Computed values

1. Pt₂Ni₂AgIrAl₆ [I4mm, tetragonal]: HISS+SOC atomic volume 13.5 Å3/atom
2. TaIrSi [F4̄3m, cubic], -3% uniaxial strain along [111]: HSE06 hybrid DFT atomic volume 16.9 Å3/atom [experiment: unstrained TaIrSi (Pnma): volume = 14.64 Å³/atom (diffraction)]
3. Sr₂CuZn [R3m, rhombohedral], +1.2% uniaxial strain along [11-20]: r2SCAN meta-GGA atomic volume 32.9 Å3/atom
4. Ti3MoNi2 [P4/mmm]: r2SCAN+rVV10 atomic volume 14.0 Å3/atom
5. GeAlSbSe [P3m1, trigonal]: r2SCAN+D3(BJ) atomic volume 27.5 Å3/atom
6. Rh2CdZn3 [Cmmm]: SevenNet-l3i5 (machine-learned potential) (remark: doubtful: it relaxed to a cell whose proportions differ from the given one's by over 8%) atomic volume 15.0 Å3/atom
7. BaCdO₂ [P3₁21, trigonal]: HSE06 hybrid DFT atomic volume 19.6 Å3/atom [experiment: BaCdO2 (Pnma): volume = 16.86 Å³/atom (diffraction)]
8. In₅N₂P₂As [R3m, rhombohedral]: r2SCAN meta-GGA atomic volume 21.9 Å3/atom
9. Ta2AgAl5 [P4/mmm]: SevenNet-0 (machine-learned potential) atomic volume 16.3 Å3/atom
10. TaNi₂Si₂ [I4/mmm, tetragonal]: DFT (PBEsol) atomic volume 12.6 Å3/atom
11. Li2AgBiBr6 [R3], +3% biaxial strain in the (0001) plane: r2SCAN+D3(BJ) atomic volume 27.6 Å3/atom
12. Mo2H [I41/amd]: DFT (PBEsol) atomic volume 11.0 Å3/atom
13. Y₃Cu [P4/mmm, tetragonal]: rMS-RPBEl atomic volume 27.5 Å3/atom
14. Hg₄SnSe₃Te₂ [R3m, rhombohedral]: PET-OMAD-S (machine-learned potential) atomic volume 25.0 Å3/atom
15. Mg₂TeSe [P4̄m2, tetragonal]: r2SCAN meta-GGA atomic volume 29.8 Å3/atom
16. PtAg₃ [Pm3̄m, cubic], +1% biaxial strain in the (111) plane: r2SCAN+SOC atomic volume 16.8 Å3/atom
17. AlBN₂ [P4̄m2, tetragonal], at 7.5 GPa: DFT (PBEsol) atomic volume 7.8 Å3/atom
18. CsIrO₂ [P3̄m1, trigonal]: DFT (PBEsol) atomic volume 15.1 Å3/atom
19. BaPt₃Ag₂ [P6/mmm, hexagonal]: HSE06 hybrid DFT atomic volume 20.3 Å3/atom
20. Ba₄PoTe₃ [Pm3̄m, cubic], +1.6% biaxial strain in the (001) plane: r2SCAN meta-GGA atomic volume 46.0 Å3/atom
21. La₃SnO [Pm3̄m, cubic], +1.6% biaxial strain in the (001) plane: HSE06 hybrid DFT atomic volume 26.3 Å3/atom
22. K3MgCoBiO6 [C2]: SevenNet-l3i5 (machine-learned potential) atomic volume 14.3 Å3/atom
23. VCo₃ [Pm3̄m, cubic]: SCAN atomic volume 10.4 Å3/atom [experiment: VCo3 (P6/mmm): volume = 11.21 Å³/atom (diffraction)]
24. CsCu₂BiCl₆ [R3̄, rhombohedral], at 1.5 GPa: DFT (PBEsol) atomic volume 30.0 Å3/atom
25. Cd₅Al₃ [P4/mmm, tetragonal]: r2SCAN meta-GGA atomic volume 20.0 Å3/atom
26. Ta₅Pt₂ [I4/mmm, tetragonal]: r2SCAN+rVV10 atomic volume 17.1 Å3/atom
27. BaSrMg₂ [P4/mmm, tetragonal]: MACE-MPA-0 (machine-learned potential) atomic volume 38.7 Å3/atom
28. Zr2Ni2Sn [Cmmm]: PET-OMat-S (machine-learned potential) atomic volume 17.7 Å3/atom [experiment: Zr2Ni2Sn (P4/mbm): volume = 17.05 Å³/atom (diffraction)]
29. B₃P₂Bi [P3m1, trigonal]: DFT (PBEsol) atomic volume 14.2 Å3/atom
30. LaHfIr₂ [P4/mmm, tetragonal]: HSE06 hybrid DFT atomic volume 19.8 Å3/atom
31. Cs₂SrCdCl₆ [Fm3̄m, cubic], -1.6% biaxial strain in the (110) plane: DFT (PBEsol) atomic volume 30.9 Å3/atom
32. PdCu₄Bi [F4̄3m, cubic]: WC atomic volume 14.3 Å3/atom